HfSi3O8 [No. 71] | MACE-MPA-0 (machine-learned potential) | E_form: -2.88 eV atom⁻¹
HfZr [P-6m2] | GGA-PBEsol | N(E) within ~0.2 eV of EF: 0.909 states/eV per atom | mean Fermi speed: 3.284 10⁵ m/s
TiVO4 [Cmmm], neutral B interstitial, 24-atom cell | GGA-PBEsol | N(E) within ~0.4 eV of EF: 0.400 states/eV per atom | near-EF spin polarization: 73.09 % | net spin magnetisation per cell: 7.015 Bohr magnetons | largest on-site spin moment: 1.453 Bohr magnetons
antifluorite magnesium silicide, (111) surface, 18.3 Å thin film | r²SCAN (remark: doubtful: it includes the strain energy of another functional's geometry) | surface energy: 0.68 J/m^2
FePdSi4 [No. 166] | LDA | theoretical energy band gap: 0.00 eV
Ge2Si5 [No. 8], neutral Ge vacancy (site 4 of 4), supercell of 42 atoms | GGA-PBEsol | average nearest-neighbor outward relaxation at the defect site: -0.394 Å | maximum atomic displacement in the host lattice: 0.690 Å
t-zirconia, (100) surface, 9.0 Å thin film | GGA-PBEsol | conduction band minimum below the vacuum level: 2.12 eV [experiment: ZrO2 (phase not stated): electron affinity = 2.4 eV]
GeS [R3m], (11-20) surface, 5.6 Å film | BLYP (remark: doubtful: it includes the strain energy of another functional's geometry) | surface energy: 0.08 J/m^2
3C-silicon carbide, N-on-C substitution, site fraction 1/27 | GGA-PBEsol | unit cell dimension a: 4.351 Å | average bond length at the dopant site (4 nearest neighbors): 1.912 Å | ΔV_atom/V_atom: -0.527 %
Ni2GeSi [Pmc21], (010) surface, 16.9 Å film | optB88-vdW | N(E) within ~0.2 eV of EF: 0.421 states/eV per atom
Mo2S3Se [No. 31] | PBE+D3(BJ) | E_form: -0.92 eV atom⁻¹
LiI (lithium iodide) [No. 225], (001) surface, 5.9 Å thin film | LAK | valence band maximum below the vacuum level: 6.40 eV [experiment: LiI (Fm-3m): ionisation energy = 7.3 eV (photoemission threshold)]
MnSb4 [No. 12], (110) surface, 3.9 Å thin film | RPBE | N(E) within ~0.2 eV of EF: 0.565 states/eV per atom | near-EF spin polarization: -20.86 % | largest on-site spin moment: 3.742 Bohr magnetons
YAgPb [No. 189], (10-10) surface, 19.6 Å thin film | PET-OMat-S (machine-learned potential) | surface energy: 0.99 J/m^2
ThNi2 [No. 227], Au-on-Ni substitution, site fraction 1/16 | r²SCAN | substitutional energy: 0.05 eV
MgZn3Ge2Si2N8 [No. 1] | GLLB-SC (remark: doubtful) | reciprocal of the direction-averaged inverse hole effective mass: 0.785 m_0
SnHfTi2O8 [P3m1] | MS2 (remark: doubtful: it includes the strain energy of another functional's geometry) | ΔE_mix vs. P3m1 SnHf3O8 and P3m1 SnTi3O8: -0.191 meV/atom
TiCr2Si6 [No. 21], (001) surface, 19.0 Å thin film | LDA (remark: doubtful: it includes the strain energy of another functional's geometry) | surface energy: 2.35 J/m^2
chalcopyrite CdGeP2 [I-42d], (110) surface, 8.1 Å film | revPBE | theoretical smallest valence-to-conduction band gap at the same k-point: 1.062 eV [experiment: bulk CdGeP2 (chalcopyrite, I-42d): band gap = 1.72 eV (298 K, direct)]
Ta2NbN3 [P-62m], (10-10) surface, 4.5 Å film | GGA-PBEsol | work function φ: 4.62 eV
θ-tantalum nitride, (11-20) surface, 8.8 Å thin film | LDA | work function φ: 4.66 eV [experiment: TaN (phase not stated): work function = 4.3 eV (film, approximate, gate metal)]
zinc-blende GaAs [F-43m], (110) surface, 12.2 Å film | WC+SOC | theoretical smallest valence-to-conduction band gap at the same k-point: 0.819 eV [experiment: bulk GaAs (cubic, F-43m): band gap = 1.35 eV]
H2FeO2 [P-3m1], sheet, 5 layers | rev-vdW-DF2 | vertical distance between the top and bottom atoms: 22.88 Å | average interlayer distance d: 4.685 Å
MnBi2Se2Te2 [No. 1] | LDA | largest on-site spin moment: 4.519 Bohr magnetons
Si7C [P-43m], neutral H interstitial, 32-atom cell | SCAN (remark: doubtful) | N(E) within ~0.4 eV of EF: 0.138 states/eV per atom
1T-tin diselenide, I-on-Se substitution, site fraction 1/18 | PBE+D3(BJ) (remark: doubtful) | substitutional energy: -0.28 eV
TiSSe [No. 156], 2D form, 2L | PBE+D3(BJ) | energy of cleavage: 0.57 J/m^2
LuRuB4 [No. 55] | r²SCAN | N(E) within ~0.4 eV of EF: 0.180 states/eV per atom
alpha-gallium telluride, 2D form, 1L | LDA | valence band maximum below the vacuum level: 5.16 eV [experiment: GaTe (C2/m): ionisation energy = 4.95 eV]
NiAs-type AuSn | GGA-PBEsol | atomic volume: 22.6 A^3/atom [experiment: volume = 22.35 Å³/atom (diffraction)]
KO3Br [No. 160] | HSE | theoretical energy band gap: 5.60 eV
epsilon-dititanium nitride, neutral N self-interstitial, supercell of 24 atoms | GGA-PBE | N(E) within ~0.4 eV of EF: 0.482 states/eV per atom